At the LDA level, orthorhombic SnSiO4 in Cmmm, No. 65 shows a calculated bandgap of 1.83 eV.
At the HSE level, a 2D sheet of ZrS2 shows an E_vac − E_VBM of 6.94 eV.
According to MACE-MPA-0 (machine-learned potential), monoclinic Ta2Ru2PtCo3 in C2/m, No. 12 has a ΔEf of -0.28 eV atom⁻¹.
According to LDA, NiAs-type MoN in P63/mmc (+2.25% shear strain between [11-20] and [0001]) has a mean density of states in a window of roughly ±0.2 eV centred on EF of 0.456 states/eV per atom, a mean carrier speed at the Fermi energy of 7.073 10⁵ m/s, an energy relative to the unstrained structure of 4.849 meV/atom and a shear stress of 6.996 GPa.
According to SevenNet-l3i5 (machine-learned potential), Mg4SeTe3 in P3m1 (+1% biaxial strain in the (0001) plane) has an atomic volume of 32.9 Å^3/atom.
According to r²SCAN, monoclinic CdMnS2 in Cm, No. 8 has a ΔEf of -0.95 eV atom⁻¹.
At the GGA-PBEsol level, monoclinic ZnTa2O6 in C2/m, No. 12 (pressure: 10 GPa) shows an atomic volume of 11.3 Å^3/atom. When ZnTa2O6 (Pbcn) at ambient pressure is measured, the volume is 11.32 Å³/atom (diffraction).
At the optB88-vdW level, rhombohedral BaTiO3 in R3m (-2.4% uniaxial strain along [1-100]) shows a calculated bandgap of 2.43 eV. In experiments on unstrained BaTiO3 (P4mm), the band gap is 3.1 eV (single crystal).
According to PET-OMat-S (machine-learned potential), trigonal MnNiSeTe in P3m1, No. 156 has a compression modulus of 78 GPa.
At the SevenNet-0 (machine-learned potential) level, Ge2OF5 in C2/m shows a lowest ω_opt(Γ) (< 0 if imaginary) of -70.98 cm-1.
At the AM05 level, VMn in Pm-3m (+3.6% shear strain between [001] and [110]) (remark: doubtful) shows a mean density of states in a window of roughly ±0.2 eV centred on EF of 0.367 states/eV per atom.
At the HSE06@PBE level, rhombohedral Li2TaNbO6 in R3, No. 146 (uniaxial strain ε = +3.6% along [0001]) shows a calculated bandgap of 5.40 eV.
According to rev-vdW-DF2, monoclinic Al2B3N4P in Cm, No. 8 has an effective mass of electrons of 0.77 m_0.
According to rSCAN, a 2D sheet of ZrSn3S8 has an E_vac − E_VBM of 7.03 eV.
According to GGA-PBE, CdF2 in Pnma (on the lattice of CaF2) (remark: without LO-TO splitting) has a highest phonon wavenumber at q = 0 (without LO–TO splitting) of 376 cm-1. As measured, unstrained CdF2 (Fm-3m) has a highest zone-centre phonon of 315 cm⁻¹ (300 K, Raman scattering).
According to GGA-PBEsol, monoclinic NiAg3Al3 in Cm, No. 8 has an atomic volume of 14.9 Å^3/atom.
At the r2SCAN+rVV10 level, paraguanajuatite (Bi2Se3) shows an atomic volume of 29.1 Å^3/atom. Measurements on Bi2Se3 (R-3m) find a volume of 28.38 Å³/atom (diffraction).
According to LDA, tetragonal GeSe2 in I-42d, No. 122 (uniaxial strain ε = +4.5% along [001]) (remark: doubtful: it relaxed to a cell whose proportions differ from the given one's by over 8%) has an atomic volume of 24.8 Å^3/atom.
At the GGA-PBEsol level, Al2PAs in R3m (-1.2% biaxial strain in the (11-20) plane) shows an energy relative to the unstrained structure of 3.217 meV/atom and a ⟨σ∥⟩ (tension positive) of -1.952 GPa.
According to CHGNet 0.3.0 (machine-learned potential), hexagonal CrMoN2 in P63/mmc, No. 194 (under biaxial strain of +1.2% in the (0001) plane) has an energy relative to the unstrained structure of 4.024 meV/atom and a ⟨σ∥⟩ (tension positive) of 5.513 GPa.
At the PBE+U level, orthorhombic Na2MnNiO3 in P212121, No. 19 shows an atomic volume of 13.6 Å^3/atom.
At the LDA level, monoclinic Mn3WP2As2 in Pm, No. 6 (under biaxial strain of +1.2% in the (001) plane) shows a mean density of states in a window of roughly ±0.2 eV centred on EF of 0.658 states/eV per atom, an electron spin polarization in an energy window around EF of -11.02 % and a largest single-site spin moment (m_max) of 1.851 μB.
According to r²SCAN, cubic SbAs in Pm-3m, No. 221 has an atomic volume of 22.7 Å^3/atom. Experimentally, SbAs (R-3m) has a volume of 25.35 Å³/atom (diffraction).
According to vdW-DF, cubic ZnTaO3 in Pm-3m, No. 221 has an atomic volume of 12.9 Å^3/atom.